Computed values

Calculations on a (1 0 0)-oriented surface of FeCoSn4 (I422, No. 97) (d_slab = 12.6 Å) with r2SCAN meta-GGA (remark: doubtful) yield a workfunction of 4.35 eV.
Calculations on a (101)-cut slab of tungsten digermanide (approx. thickness 12 Å, Si instead of the outermost Ge) with r2SCAN meta-GGA yield a workfunction of 5.11 eV.
Calculations on a (0 1 0)-oriented surface of WHg2TlF6 (Immm, No. 71) (d_slab = 7.8 Å) with r2SCAN+SOC yield a workfunction of 3.92 eV.
Calculations on the (100) surface of Zr2Sn (Pnma) (8.9 Å film) with HISS yield a workfunction of 3.61 eV.
With r2SCAN+SOC, we obtain for a (0 1 0)-oriented surface of TaWMo2 (Immm, No. 71) (d_slab = 6.7 Å) a workfunction of 4.78 eV.
Calculations on a (1 1 0)-oriented surface of NbRu3Co2Al4 (P4mm, No. 99) (d_slab = 4.2 Å) with HSE06 hybrid DFT (remark: doubtful) yield a workfunction of 4.59 eV.
With DFT (PBEsol), we obtain for a (1 1 0)-oriented surface of MnRuNiGa (F-43m, No. 216) (d_slab = 6.2 Å) a workfunction of 4.68 eV.
Calculations on the (010) surface of Pd6ZnIn5 (C2/m) (20.5 Å film) with r2SCAN meta-GGA yield a workfunction of 4.52 eV.
Calculations on the (110) surface of TiNbMnRu (F-43m) (6.5 Å film) with DFT (PBEsol) yield a workfunction of 4.56 eV.
With DFT (PBEsol), we obtain for Br substituting for S in a sheet of HfSTe (12.5% Br) a workfunction of 4.73 eV.
Calculations on a (1 0 0)-oriented surface of Ti2Ga3 (P4/m, No. 83) (d_slab = 15.5 Å) with r2SCAN+SOC yield a workfunction of 4.15 eV.
With DFT-LDA, we obtain for a (1 0 0)-oriented surface of TaRh2Ni (I4/mmm, No. 139) (d_slab = 7.7 Å) a workfunction of 4.92 eV.
With HSEsol, we obtain for a (0001)-oriented surface of Ni3Ti-type TiPt3 (d_slab = 6.7 Å) a workfunction of 5.37 eV. Experiment gives TiPt3 (Pm-3m) a work function of 5.02 eV (single crystal, (111) face, ultraviolet photoelectron spectroscopy).
With r2SCAN meta-GGA, we obtain for Bi substituting for Ti in a sheet of HfTi2Te6 (1 in 8) a workfunction of 5.10 eV.
With r2SCAN+rVV10, we obtain for a (1 0 1)-oriented surface of Y6In3O2 (I4/mmm, No. 139) (d_slab = 13.7 Å) a workfunction of 2.74 eV.
Calculations on a (0 0 1)-oriented surface of YNbSi (P4/nmm, No. 129) (d_slab = 15.4 Å) with DFT-LDA yield a workfunction of 1.91 eV.
With HSE06 hybrid DFT, we obtain for a (11-20)-oriented surface of CuZnTe2 (P3m1, No. 156) (d_slab = 8.3 Å) a workfunction of 5.61 eV.
Calculations on a (0 1 0)-oriented surface of Mn3Fe2Co (Cmm2, No. 35) (d_slab = 7.9 Å) with DFT (PBEsol) (remark: doubtful) yield a workfunction of 4.95 eV.
With SG4, we obtain for a (11-20)-oriented surface of ZnMoN2 (P63/mmc, No. 194) (d_slab = 7.2 Å) a workfunction of 3.84 eV.
With DFT (PBEsol), we obtain for a (0 1 0)-oriented surface of Mg2LaPt (Cmcm, No. 63) (d_slab = 10.3 Å) a workfunction of 2.79 eV.
With DFT (PBEsol), we obtain for a (0 0 1)-oriented surface of Ag4TeO5 (I4/m, No. 87) (d_slab = 5.9 Å) a workfunction of 5.07 eV.
With HSE12s, we obtain for a (10-10)-oriented surface of TiNbMo4Ru2 (R-3m, No. 166) (d_slab = 5.1 Å) a workfunction of 3.95 eV.
Calculations on a (1 1 0)-oriented surface of ordered Zr0.8Ti0.2Zn (P4/mmm, No. 123) (d_slab = 9.2 Å) with r2SCAN+D3(BJ)-ATM yield a workfunction of 4.04 eV.
With DFT (PBEsol), we obtain for a neutral Rh vacancy in a sheet of RhGaSe3 (20-site supercell) (remark: doubtful) a workfunction of 5.33 eV.
Calculations on a (1 1 0)-oriented surface of Ti3TaRu2 (P4/mmm, No. 123) (d_slab = 4.3 Å) with SOGGA yield a workfunction of 4.19 eV.
With AM05, we obtain for a (10-10)-oriented surface of HfRuGa (P-62m, No. 189) (d_slab = 18.2 Å) a workfunction of 3.96 eV.
Calculations on Bi substituting for Se (next to 3 Pd) in a sheet of PdSnSe3 (1 in 12) with TM (remark: doubtful) yield a workfunction of 5.32 eV.
With HISS, we obtain for the (10-10) surface of FeCoSi (P-62m) (15.2 Å film) (remark: doubtful) a workfunction of 4.25 eV.
With DFT-LDA, we obtain for a (001)-cut slab of IrNiO4 (slab thickness of about 10 Å, indexed in the ordered cell, O atoms nearest the surface replaced with S) a workfunction of 5.57 eV.
With r2SCAN+rVV10, we obtain for a (1 1 0)-oriented surface of W8Cr (I4/mmm, No. 139) (d_slab = 13.2 Å) a workfunction of 5.02 eV.
Calculations on a (10-10)-oriented surface of Ca2RhIn3 (P63/mmc, No. 194) (d_slab = 15.3 Å) with HSE06 hybrid DFT yield a workfunction of 3.23 eV.
With DFT-LDA, we obtain for a (11-20)-oriented surface of YIr2O6 (P-31m, No. 162) (d_slab = 10.4 Å) (remark: not the ground state; doubtful) a workfunction of 5.70 eV.